Simulation summary

With GGA-PBEsol, we obtain for the La-Pt-Au-Al compound La2PtAuAl6 in #8 a shortest center-to-vertex distance in the Au coordination polyhedron of 2.492 angstrom and a maximum distance from Au to its first-shell neighbors of 2.560 angstrom. Calculations on MoRu in P-6m2 with r²SCAN yield a lowest ω_opt(Γ) (< 0 if imaginary) of 131.5 cm^-1. Calculations on HgAs2O6 in #162 with GGA-PBE yield a calculated direct band gap of 1.173 eV. With DFT-LDA, we obtain for Pb2Si3C3Sn2 in #160 an average DOS within approximately ±0.2 eV of the Fermi level of 0.227 states/eV per atom. With r2SCAN+rVV10, we obtain for Sn2S3Se in #8 (at p = 3 GPa) a mean atomic volume of 22.1 Å^3/atom. With GGA-PBEsol, we obtain for HfO2 in Pca21 (-0.8% uniaxial strain along [010]) a maximum distance from O to its first-shell neighbors of 2.218 angstrom and a mean transverse strain ε_trans of 0.227 %. With GGA-PBEsol, we obtain for MgZnSe2 in P3m1 a mean atomic volume of 24.3 Å^3/atom. Calculations on the yttrium gallium nitride YGa2N3 in #15 with PET-OMat-S (machine-learned potential) yield a lowest ω_opt(Γ) (< 0 if imaginary) of -196.9 cm^-1. Calculations on Bi2RuFeO6 in R3 with GGA-PBEsol yield a net magnetization of 0.39 μB/atom. With GGA-PBEsol, we obtain for Sr3As4 in Fdd2 an effective mass of electrons of 0.31 m₀. Calculations on YTaO4 in P21 (-0.5% biaxial strain in the (010) plane) with GGA-PBE yield a lattice constant a of 5.174 angstrom, a b of 5.240 angstrom, a cell length c of 5.400 angstrom, a density of 7.645 g cm⁻³, a mean distance to the closest neighbouring atom of 2.046 angstrom and a shortest center-to-vertex distance in the Ta coordination polyhedron of 1.969 angstrom. Measurements on unstrained YTaO4 (phase not stated) find a density of 7.5 g/cm³ (Nb-activated phosphor). With PET-OMAD-S (machine-learned potential), we obtain for TaSiC2 in #186 a bulk modulus K of 203 GPa. Calculations on Li2SbNbO6 in R-3 with GGA-PBE yield a hole effective mass (harmonic mean over directions) of 2.314 m₀. With GGA-PBEsol, we obtain for the barium silicide BaSi2 in #191 (at p = 2 GPa) a lattice constant a of 4.056 angstrom, a cell length c of 4.929 angstrom, a density of 4.576 g cm⁻³, a mean distance to the closest neighbouring atom of 2.694 angstrom, a shortest center-to-vertex distance in the Si coordination polyhedron of 2.342 angstrom and a maximum distance from Si to its first-shell neighbors of 2.342 angstrom. As measured, BaSi2 (P6/mmm) at ambient pressure has a = 4.39, c = 4.83 Å (diffraction). As measured, BaSi2 (orthorhombic BaSi2 type, Pnma) at ambient pressure has a density of 3.68 g/cm³. With r²SCAN, we obtain for InAu2Sb3 in P3m1 an average DOS within approximately ±0.4 eV of the Fermi level of 0.392 states/eV per atom. Calculations on MgGeN2 in #156 with DFT-LDA yield a C33 of 301.8 GPa, a C44 of 60.01 GPa, a Voigt-Reuss-Hill Poisson ratio ν_VRH of 0.270, a speed of sound (longitudinal, polycrystalline) of 7.485 km s⁻¹, a shear sound speed (polycrystalline) of 4.204 km s⁻¹ and a θ_D from elastic constants of 613.8 K.